Computed values

InAuLi2Cl6 [R3]
functional: HSE06 hybrid DFT
calculated direct gap Eg,dir: 3.369 eV

SnZrHfS6 [Cm], -1% biaxial strain in the (001) plane
functional: evGW0@PBEsol
calculated direct gap Eg,dir: 2.374 eV

Hg2MgO3 [Pmm2]
functional: r2SCAN0
calculated direct gap Eg,dir: 1.715 eV

AlGa5N6 [P3m1]
functional: DFT (PBEsol)
calculated direct gap Eg,dir: 1.942 eV

chalcopyrite cadmium silicon phosphide
functional: HISS
calculated direct gap Eg,dir: 2.275 eV
expt.: smallest direct gap 2.71 eV (300 K, reflectance spectra)

GeSi2 [I-4m2]
functional: M05
calculated direct gap Eg,dir: 2.048 eV

AlGaN2 [P3m1]
functional: DFT-LDA
calculated direct gap Eg,dir: 3.020 eV

K2ScInO4 [P2/m], on the lattice of K2TlInO4
functional: DD-RSH-CAM+SOC
calculated direct gap Eg,dir: 5.710 eV

NaIrS2 [R-3m]
functional: GW (G0W0@r2SCAN)
calculated direct gap Eg,dir: 2.046 eV

K3ClBr2 [P-3m1], at 2 GPa
functional: r2SCAN meta-GGA
calculated direct gap Eg,dir: 5.443 eV

BiSbGeO5 [Cm], +2.4% uniaxial strain along [001], other dimensions held
functional: HSE06 hybrid DFT
calculated direct gap Eg,dir: 3.529 eV
E_strain: 3.073 meV atom⁻¹
longitudinal stress in uniaxial tension (+) or compression (−): 2.759 GPa

Ga6P2As3Sb [P-4m2], +3% biaxial strain in the (001) plane
functional: HSE06 hybrid DFT
calculated direct gap Eg,dir: 1.048 eV
E_strain: 15.14 meV atom⁻¹
mean biaxial stress (tension positive): 3.394 GPa

ZnMg2O3 [I4/mmm], +2.4% uniaxial strain along [110], other dimensions held
functional: GW (G0W0@r2SCAN)
calculated direct gap Eg,dir: 5.541 eV

AuCaBaAs [F-43m]
functional: DFT (PBEsol)
calculated direct gap Eg,dir: 0.727 eV

cassiterite (tin dioxide), +0.75% biaxial strain in the (100) plane
functional: DFT (PBEsol)
calculated direct gap Eg,dir: 0.801 eV
expt.: SnO2 (P42/mnm): band gap 3.5 eV (n-type electrode)

FrK2I2Br [Cm], on the lattice of FrRb2I2Br
functional: HSE06 hybrid DFT
calculated direct gap Eg,dir: 4.489 eV

SeTe2 [P1]
functional: HSE06+D3
remark: doubtful: the cells may differ in a second way, such as a distortion that only some of them made, so their differences needn't come from the stated change
calculated direct gap Eg,dir: 1.219 eV

cubic distrontium silicide [Fm-3m], +0.8% biaxial strain in the (001) plane
functional: HSEsol
calculated direct gap Eg,dir: 0.719 eV

BiMg2Ba4AsSb2 [Pm]
functional: HSE12s+SOC
calculated direct gap Eg,dir: 0.786 eV

Zn4SeSPo2 [I-4], +3% uniaxial strain along [110], other dimensions held
functional: PBEsol+D3
calculated direct gap Eg,dir: 0.440 eV

Li2MgSiTe4 [I-42m], +2% uniaxial strain along [100]
functional: r2SCAN0
calculated direct gap Eg,dir: 3.137 eV

GaCaH5 [P21], +3% biaxial strain in the (001) plane, other dimensions held
functional: DD-r2SCANH+SOC
calculated direct gap Eg,dir: 5.114 eV

HfIn2MgO6 [R3], -1.5% uniaxial strain along [11-20]
functional: HSEsol
calculated direct gap Eg,dir: 4.163 eV

GaAgGeSe4 [I-4], +2.4% uniaxial strain along [100]
functional: r2SCAN meta-GGA
calculated direct gap Eg,dir: 1.671 eV
expt.: unstrained Ag0.5Ga0.5Ge0.5Se2 (alloy, I-42d): band gap 2.01 eV (UV-Vis diffuse reflectance)